Ca3ZrSi2O9 (space group P2_1/c, #14) was studied in PBEsol, where its energy of formation equals -3.2 eV/atom.
When SiS2 (Ibam) is measured, the formation enthalpy is -250 kJ/mol (298 K, thermochemical tables). orthorhombic SiS2 (space group Ibam) was studied in MS2, where its energy of formation equals -0.7 eV/atom.
When Zr2Ga (I4/mcm) is measured, the formation enthalpy is -160 kJ/mol (give or take 0.022, by direct synthesis calorimetry). Within vdW-DF-cx, Zr2Ga (space group I4/mcm, #140) is found to have an energy of formation of -0.5 eV/atom.
Within PBE+U, double perovskite Ba2NiWO6 is found to have an energy of formation of -2.5 eV/atom.
Within rev-vdW-DF2, Ba3GeS5 (space group Pnma) is found to have an energy of formation of -1.7 eV/atom.
tetragonal scheelite BiVO4 was studied in PBEsol, where its energy of formation equals -2.0 eV/atom.
CsNbB2O6 (space group Pmn2_1, #31) was studied in vdW-DF-cx, where its energy of formation equals -2.6 eV/atom.
As measured, NbBr5 (phase not stated) has a formation enthalpy of -565 kJ/mol. NbBr5 (space group P-1) was studied in HSE06+D3, where its energy of formation equals -0.9 eV/atom.
Within r2SCAN+D4, CoGa2O4 (space group Imma) is found to have an energy of formation of -1.9 eV/atom.
As measured, Bi2WO6 (Pca21) has a formation enthalpy of -1.659 eV/atom (oxide-melt solution calorimetry). russellite Bi2WO6 was studied in rev-vdW-DF2, where its energy of formation equals -1.8 eV/atom.
When EuTe (Fm-3m) is measured, the formation enthalpy is -389.9 kJ/mol, or -2.021 eV/atom. Within PBE+D3, rock-salt EuTe (space group Fm-3m) is found to have an energy of formation of -1.7 eV/atom.
YbCd6 (space group I23, #197) was studied in revPBE, where its energy of formation equals -0.2 eV/atom.